DFT results

Calculations on V₃GaN (Cmcm) with PET-OMat-S (machine-learned potential) yield a formation energy of -0.71 eV per atom.

Calculations on BN (F4̄3m) (+3.6% uniaxial strain along [001]) with non-SCC DFTB (tight binding) yield a wavenumber of the lowest-lying optical phonon at the Brillouin zone centre (negative if imaginary) of 774.1 cm^-1.

Calculations on Ga₂PSb (R3m) with PBEsol yield a volume of 24.2 A^3/atom.

With r²SCAN, we obtain for MgHg₃SeTe₃ (R3m) (+1.6% biaxial strain in the (0001) plane) a strain energy of 3.860 meV/atom and an avg. in-plane stress (+ = tension) of 1.137 GPa.

Calculations on K₂SeI₄ (I4/mmm) (+1.12% shear strain between [001] and [110]) with PBEsol yield a strain energy of 0.065 meV/atom and a τ of 0.045 GPa.

Calculations on AgGeP₂ (I4̄2d) with HSE06 yield a formation energy of 0.14 eV per atom.

Calculations on InAlSb₂ (P4/mmm) with PBEsol yield a volume of 24.2 A^3/atom.

With revTPSS, we obtain for IrGa₂ (Fm3̄m) a formation energy of -0.34 eV per atom.

With BLYP, we obtain for HfPdCuSn (F4̄3m) a formation energy of -0.30 eV per atom.

With PBEsol, we obtain for Cs₂ThBr₂Cl₃I (Fmm2) a volume of 38.3 A^3/atom.

With rSCAN, we obtain for GaAlAsSb (Pmm2) (remark: doubtful: the cell isn't fully relaxed) a volume of 25.9 A^3/atom.

With r²SCAN, we obtain for InAgSeTe (R3̄m) a density of 6.588 g/cm³, a mean nearest-neighbour distance of 2.775 Å, a unit cell dimension a of 4.195 Å, a c-axis length of 42.60 Å and a mean distance between the indium site and the 7 closest atoms of 3.117 Å.

Calculations on ScSbNi₂O₆ (R3) (-1% biaxial strain in the (11-20) plane) with EV93 (remark: not the ground state) yield a highest spin moment of any atom of 1.605 Bohr magnetons. As measured, unstrained ScSbNi2O6 (trigonal corundum-related Ni3TeO6 type, R3) has an ordered moment of 1.87 μB (for Ni, 1.7 K, neutron powder diffraction).

Calculations on HfTaNb₄N₆ (P6̄m2) with r²SCAN+SOC yield a volume of 10.8 A^3/atom.

Calculations on Pt₂SSeTe₂ (Cm) with optPBE-vdW yield a mean density of states in a window of roughly ±0.4 eV centred on EF of 0.337 states/eV per atom.

With PBEsol, we obtain for Ba₄MgCdBi₄ (Cm) a formation energy of -0.82 eV per atom.